At the r2SCAN level, Ta2Se3 in #11 (+1.2% isotropic strain within the (100) plane) shows a volume of 20.7 Å³ per atom.

At the GFN1-xTB (tight binding) level, B3N2P in #119 (-0.75% isotropic strain within the (110) plane) shows a volume of 7.7 Å³ per atom.

According to PBEsol, NiLi7 in #225 has a volume of 15.8 Å³ per atom.

When unstrained In2S3 (R-3c) is measured, the volume is 21.83 Å³/atom (diffraction). According to PBEsol, ε-In2S3 (-0.5% isotropic strain within the (10-10) plane) has a volume of 21.9 Å³ per atom.

At the PBEsol level, PdSnSb2 in #65 shows a volume of 24.1 Å³ per atom.

At the HSE06 level, Cr2MoVN4 in #156 (+0.8% isotropic strain within the (0001) plane) shows a volume of 8.6 Å³ per atom.

At the SevenNet-0 (machine-learned potential) level, In3SbS2 in #71 (under 0.5 GPa pressure) (remark: doubtful: it relaxed to a cell whose proportions differ from the given one's by over 8%) shows a volume of 25.3 Å³ per atom.

At the PET-MAD-S 1.6 (machine-learned potential) level, ScAl3N4 in #38 (-1% isotropic strain within the (010) plane) shows a volume of 11.3 Å³ per atom.

At the r²SCAN0 level, Cd4HgSe2Te3 in #44 shows a volume of 32.1 Å³ per atom.

According to r2SCAN, MgScNi in #107 has a volume of 17.9 Å³ per atom.

According to PBEsol, TaAgAl in #129 has a volume of 16.8 Å³ per atom.

According to MACE-MPA-0 (machine-learned potential), Pb2Ge2SeTe3 in #166 has a volume of 29.7 Å³ per atom.

At the r2SCAN level, BaVNiP2 in #119 shows a volume of 19.5 Å³ per atom.

According to r2SCAN, MgZn4SSe4 in #119 (-1% [001] uniaxial strain) has a volume of 22.7 Å³ per atom.

According to LDA, Rb3LuBr4Cl2 in #2 has a volume of 33.5 Å³ per atom.

According to LDA, SnGeSb2S5 in #160 has a volume of 22.4 Å³ per atom.